Computed values

Within GGA-PBEsol, a nanosheet of MoW3S8 (-1% uniaxial strain in its plane, at right angles to a shortest lattice vector) is found to have a theoretical min. direct gap of 1.864 eV.

Within PET-OMat-S (machine-learned potential), Pb2Cs2Br5I (Cmmm, #65) is found to have a bulk modulus B_0 of 18 GPa.

VLiF4 (I4_1md, #109) was studied in GGA-PBEsol, where its highest spin moment of any atom equals 1.871 Bohr magnetons.

Experiment gives KCdCO3F (P-6m2) an optical gap of 5.46 eV (powder, UV-vis diffuse reflectance). Within PBEsol+D3(BJ), KCdCO3F (P-6m2) is found to have a theoretical electronic band gap of 1.6 eV.

Mg2CdWO6 (Imm2) was studied in PET-OMAD-S (machine-learned potential), where its cell volume per atom equals 15 Å³ per atom.

Pd2PtCoSi4 (Pm, #6) (+1.5% uniaxial strain along [001], other dimensions held) was studied in MACE-MPA-0 (machine-learned potential), where its energy difference ΔE with respect to the unstrained lattice equals 2.471 meV per atom and its uniaxial stress σ (positive in tension) equals 3.681 GPa.

InSc2YN4 (I4/mmm, #139) (+2.25% shear strain between [110] and [001]) was studied in r²SCAN, where its energy difference ΔE with respect to the unstrained lattice equals 2.736 meV per atom and its τ equals 3.046 GPa.

Within CHGNet 0.3.0 (machine-learned potential), TaSbO5 (I4mm, #107) is found to have a lowest zone-center optical phonon frequency (negative if imaginary) of 79.24 1/cm.